First-principles data

DFT-r2SCAN gives GaBP₂ (P3m1, No. 156) (+1% axial strain in the [11̄00] direction) a calculated band gap of 0.56 eV.

rMS-RPBEl predicts that RbNa₂Sc₃S₆ (Cm, No. 8) has a calculated band gap of 2.26 eV.

r2SCAN+SOC predicts that ordered Sc₂Se₁.₅S₀.₅Te (C2, No. 5) (lattice fixed to that of Y₄Se₃STe₂) has a calculated band gap of 1.43 eV.

HSEsol predicts that HfIn2 (P4/mmm) has a calculated band gap of 0.00 eV.

HISS+SOC gives CaCuSn (P4/nmm, No. 129) a calculated band gap of 0.00 eV.

DFT (LDA) gives Zr₂Pt₂GaSb (I4̄2d, No. 122) (at 4 GPa) a calculated band gap of 1.10 eV.

DFT-HSE06 predicts that barium hexafluoropalladate(IV) (BaPdF₆) (Fm3̄m, No. 225) has a calculated band gap of 4.60 eV.

DFT-HSE06 predicts that germanium carbide (GeC) (R3̄m, No. 166) ((0001)-plane biaxial strain: -1.5%, cell clamped out of plane) has a calculated band gap of 1.03 eV.

rVV10 predicts that SnSi₂Ge₃ (Cm, No. 8) (-1% isotropic strain within the (001) plane) has a calculated band gap of 0.00 eV.

DFT-r2SCAN predicts that fluorite-type PtSn₂ (+1.2% isotropic strain within the (110) plane) has a calculated band gap of 0.00 eV.

DFT-HSE06 predicts that La2Ag3AuSi4 (C222) has a calculated band gap of 0.00 eV.

DFT-HSE06 predicts that CsBe4As3 (P4/mmm) has a calculated band gap of 1.16 eV.

DFT-HSE06 predicts that Ca₄TaSbN₆ (C2, No. 5) has a calculated band gap of 2.50 eV.

HSEsol gives Ni4BP (P4/mmm) a calculated band gap of 0.00 eV.

GW (G₀W₀@r2SCAN) gives alpha-divanadium pentoxide (Pmmn, No. 59) (+4.5% axial strain in the [010] direction) a calculated band gap of 3.44 eV. Measurements on unstrained V2O5 (Pmmn) find an optical gap of 2.31 eV (powder, diffuse reflectance).

DFT-PBEsol gives Ba5Sb2OTe (P4/mmm) a calculated band gap of 0.46 eV.